DFT (PBEsol) predicts that the Ta-Ti-Mn compound Ta$_{2}$Ti$_{3}$Mn [R-3m] has an enthalpy of formation of -0.1 eV per atom. PET-OMat-S (machine-learned potential) predicts that Cu$_{2}$NiCoRu$_{2}$Ti$_{6}$ [I4mm] has a V/N of 14 Å3/atom. TPSS predicts that silver gold tin antimonide (AgAu$_{3}$SnSb) [Pmm2] (remark: doubtful: it includes the strain energy of another functional's geometry) has an energy relative to the composition-weighted average of Ag$_{4}$SnSb and Au$_{4}$SnSb in their P4mm forms of -36.24 meV/atom. r2SCAN meta-GGA gives the Y-Ti-In compound Y$_{2}$TiIn$_{2}$ [Immm] (remark: doubtful: two programs disagree under PBEsol) a net spin moment of 0.4 μ_B/atom. DFT (PBEsol) predicts that zinc-blende GaSb (+2% biaxial strain in the (001) plane) has an energy relative to the unstrained structure of 5.451 meV/atom and an average in-plane stress (σ$_{xx}$ + σ$_{yy}$)/2 (tensile > 0) of 1.535 GPa. r2SCAN meta-GGA predicts that HfRb$_{2}$ClBr$_{5}$ [I4mm] (remark: doubtful) has a harmonic mean of the directional hole effective masses of 1.163 m_0. TASK gives gadolinium gallium oxide (GdGaO$_{3}$) [R3c] a net spin moment of 1.4 μ_B/atom. HSE06 hybrid DFT predicts that the Hf-Cr-Mn compound Hf$_{2}$Cr$_{3}$Mn [R-3m] (+3.6% uniaxial strain along [11-20]) has a frequency of the lowest Γ-point optical mode (negative values denote imaginary frequencies) of 152.8 cm⁻¹. r²SCAN+D3(BJ) gives TiLi$_{2}$RbCsSe$_{4}$ [P2] an average electron effective mass of 1.84 m_0. DFT-LDA gives Co$_{2}$Ni$_{2}$GePb [P4mm] a N(E) within ~0.2 eV of E$_{F}$ of 1.229 states/eV per atom, a spin polarization near the Fermi level of -50.50 % and a maximum local spin moment of 0.770 μB. PET-MAD-S 1.6+D3(BJ) (machine-learned potential) predicts that white P [P-1] (at 0.5 GPa) (remark: without LO-TO splitting) has a highest Γ-point phonon frequency of 623 cm⁻¹. Measurements on P (orthorhombic A17 black phosphorus, Cmce) at ambient pressure find a highest zone-centre phonon of 467 cm⁻¹ (Raman). r2SCAN meta-GGA gives the Mn-Co compound MnCo [Pm-3m] a N(E) within ~0.2 eV of E$_{F}$ of 0.752 states/eV per atom, an average band velocity magnitude at E$_{F}$ of 3.619 10⁵ m/s, a spin polarization near the Fermi level of 83.90 % and a maximum local spin moment of 3.075 μB. r2SCAN meta-GGA predicts that titanium nickel silicide (TiNiSi$_{4}$) [P4/mmm] (-1.6% biaxial strain in the (100) plane) has a V/N of 14 Å3/atom. HSE06 hybrid DFT gives the Ir-Rh compound IrRh$_{3}$ [Pm-3m] a N(E) within ~0.2 eV of E$_{F}$ of 0.954 states/eV per atom and an average band velocity magnitude at E$_{F}$ of 6.028 10⁵ m/s. DFT-LDA gives the Zr-Pd compound ZrPd$_{2}$ [Fddd] a N(E) within ~0.2 eV of E$_{F}$ of 0.371 states/eV per atom. DFT (PBEsol) predicts that Al$_{6}$PSb$_{5}$ [Pmm2] has an incompressibility of 58 GPa.